Co2Hf2Pt in P4/mbm, no. 127 by r2SCAN meta-GGA => volume 15 Å³ per atom
ClLa2O4Sm in P4/mmm, no. 123 by SevenNet-l3i5 (machine-learned potential) => volume 19 Å³ per atom
wurtzite MgTe in P63mc, -1.5% uniaxial strain along [11-20] by r2SCAN meta-GGA => volume 34 Å³ per atom; vs experiment: unstrained MgTe (P63mc): volume 33.00 Å³/atom (diffraction)
BaGa5Ru2 in Immm, no. 71, biaxial ε_∥ = +0.5%, (001) plane by DFT (PBEsol) => volume 19 Å³ per atom
C29H23OP in Cc, no. 9, under 1 GPa by rVV10 => volume 9 Å³ per atom; vs experiment: C29H23OP (Cc) at ambient pressure: volume 10.57 Å³/atom (273 K, diffraction)
Rh2CoSi in I4/mmm by PET-OMat-S (machine-learned potential) => volume 13 Å³ per atom
S6SnW2 in P3m1, no. 156 by r²SCAN+D3(BJ) => volume 19 Å³ per atom
Al6Pt5 in Immm, no. 71 by MACE-MPA-0 (machine-learned potential) => volume 15 Å³ per atom
AlIn2Se2Te in Cm, no. 8, biaxial ε_∥ = -1%, (001) plane by PET-OMAD-S+D3(BJ) (machine-learned potential) => volume 27 Å³ per atom
HfPtS8Sn2 in P3m1, no. 156, biaxial ε_∥ = +2.4%, (0001) plane by rev-vdW-DF2 => volume 22 Å³ per atom
AlCu2GaO4 in P-3m1, no. 164, biaxial ε_∥ = +1.6%, (0001) plane by r2SCAN meta-GGA => volume 11 Å³ per atom
K2VFCl4 in P4/mmm by SevenNet-0 (machine-learned potential) => volume 28 Å³ per atom
BrCl2Li2Rb in Immm, no. 71 by SevenNet-l3i5 (machine-learned potential) => volume 25 Å³ per atom
CaHfNaNbO6 in F-43m, no. 216 by r2SCAN meta-GGA => volume 13 Å³ per atom
USb2O6 in P-3m1 by MS0 => volume 13 Å³ per atom; vs experiment: USb2O6 (C2/m): volume 14.96 Å³/atom (diffraction)
Cd2Pb3S5 in R-3m, no. 166 by HSE06 hybrid DFT => volume 24 Å³ per atom
AlLu2O6Sc in C2/m, no. 12, -1.5% uniaxial strain parallel to [010] by DFT (PBEsol) => volume 11 Å³ per atom
silica (SiO2) in P21/c, no. 14, biaxial ε_∥ = -3%, (001) plane by DFT (PBEsol) => volume 16 Å³ per atom; vs experiment: unstrained SiO2 (P3121): volume 12.56 Å³/atom (diffraction)
Al3BRh6Y2 in P-6m2, no. 187 by HSE06 hybrid DFT => volume 16 Å³ per atom
CoGe2Ni2Ti in P4mm, no. 99 by HSE06 hybrid DFT => volume 14 Å³ per atom
TeO3 in Ama2 by HSE06+D3 => volume 16 Å³ per atom; vs experiment: TeO3 (R-3c): volume 11.27 Å³/atom (diffraction)
BaTeCl in C2/m by r2SCAN meta-GGA => volume 35 Å³ per atom
Cu4Pd3Sn3 in P3m1, no. 156 by MACE-MPA-0 (machine-learned potential) => volume 18 Å³ per atom
titanium nitride bromide (TiNBr) in R-3m, no. 166, biaxial ε_∥ = +1.5%, (0001) plane by rev-vdW-DF2 => volume 17 Å³ per atom; vs experiment: unstrained TiNBr (Pmmn): volume 18.26 Å³/atom (diffraction)